Computed values

TaTe4 (tantalum tetratelluride) (P4/ncc) was studied in r2SCAN+rVV10, where its particle elongation (Gibbs–Wulff construction) equals 1.78, its Wulff shape flatness equals 1, its surface area fraction of the dominant form on the equilibrium crystal shape equals 52 %, its weighted surface energy γ̄ (Wulff shape) equals 0.35 J/m2, its formation energy of a 5 nm nanoparticle equals -0.209 eV/atom and its equilibrium morphology sphericity equals 0.88. In7GaO12 (C2/c) was studied in HSE06, where its computed E_g equals 2.66 eV. W7Mo24Zn (Fm-3m) was studied in r²SCAN, where its D_calc equals 12.12 g/cm^3, its formation energy ΔE_cp relative to the most competing phases equals 22 meV/atom, its E_coh per atom equals 6.00 eV/atom and its DOS at E_F equals 0.49 per eV per atom. Within r²SCAN, Ag16Cu8RuO4(PO4)7 (P1) is found to have a D_calc of 6.19 g/cm^3, a formation energy ΔE_cp relative to the most competing phases of 96 meV/atom and an E_coh per atom of 4.24 eV/atom. Within r2SCAN+rVV10, Sc3TiO (Pm-3m) is found to have a G of 55 GPa and a modulus of elasticity of 139 GPa. CdBeSe2 (I-42d) was studied in r²SCAN, where its enthalpy of formation equals -0.82 eV/atom. Within DD-r2SCANH with spin-orbit coupling, CaAl2Si2-type BaMg2As2 is found to have a computed E_g of 1.90 eV. Within r²SCAN, the (1 1 2) facet of Ti5Rh6Al (Immm) is found to have a surface energy γ of 2.18 J/m2. Zn2Sn2As3P (C2) was studied in r2SCAN+rVV10, where its G equals 37 GPa and its modulus of elasticity equals 95 GPa. Within HSE06, SnSi23Se48 (C2) is found to have a computed E_g of 2.30 eV. L21 Ni2NbSn was studied in r²SCAN, where its net magnetization equals 0.00 μB/atom. Ba7BiW8O32 (P1) was studied in B3LYP (remark: the magnetic order is undecided), where its maximum local magnetic moment equals 0.17 Bohr magnetons and its saturation magnetisation μ_0M_s equals 0.01 T. LiTa11Si24 (C2) (element: Li) was studied in r2SCAN, harmonic, where its RMS displacement of Li along one axis at 298 K (r2SCAN) equals 0.106 angstrom. Within HSE06, Sr3Ga2O6 (R-3m) is found to have a computed smallest valence-to-conduction band separation at the same k-point of 4.47 eV, a computed energy gap including spin-orbit interaction of 4.43 eV, a D_calc of 4.63 g/cm^3 and a formation energy ΔE_cp relative to the most competing phases of 55 meV/atom. The (0001) facet of Mg2Pt3Sn2 (R3m) was studied in r²SCAN, where its surface energy γ equals 0.83 J/m2. Within r²SCAN, H in an interstitial position in Gd4Te7 (P2) is found to have a binding energy of an extra hydrogen atom to the host lattice of -0.83 eV, a ΔV on adding one H atom of 1.0 Å³ and a net cell magnetic moment change ΔM for one added H atom of 0.09 Bohr magnetons. Ti3InC2 (P63/mmc) was studied in PBEsol, where its atomic volume equals 13.1 Å³ per atom. Na2BrCl (P4/mmm) was studied in r²SCAN, where its K_0 equals 25 GPa. Within r²SCAN, BaW2O6 (Cmcm) is found to have an atomic volume of 14.1 Å³ per atom. Hf2Mn (Fd-3m) was studied in r²SCAN, where its enthalpy of formation equals -0.06 eV/atom. Sr3Fe2O5 (Immm) was studied in r2SCAN+rVV10, where its computed E_g equals 0.75 eV. Within r²SCAN, Pr3Al4Si6 (P-3m1) is found to have an atomic volume of 21.2 Å³ per atom. Within r²SCAN, La16Pd31B32C16Bi (I-42m) is found to have an enthalpy of formation of -0.55 eV/atom. Within optB86b-vdW, beta-plumbous oxide (Pbcm) is found to have a computed smallest valence-to-conduction band separation at the same k-point of 2.22 eV. In the lab, PbO (P4/nmm) shows a smallest direct gap of 2.84 eV (300 K, optical absorption).